At the PBE+D3 level, a (001)-oriented rock salt CaSe surface (space group Fm-3m) (14.7 Å film) shows a surface energy of 0.58 J/m².

Experimentally, VN (Fm-3m) has a volume of 8.77 Å³/atom (diffraction). According to DFT-PBE, WC-type VN has a volume of 8.7 Å³ per atom.

At the SevenNet-0 (machine-learned potential) level, a (110)-oriented NiCoSi2 surface (space group P4/mmm) (11.8 Å film) shows a surface energy of 0.39 J/m².

At the PET-MAD-S 1.6 (machine-learned potential) level, ordered Cd0.4Hg0.2Zn0.4S (space group R3m) shows a volume of 23.1 Å³ per atom.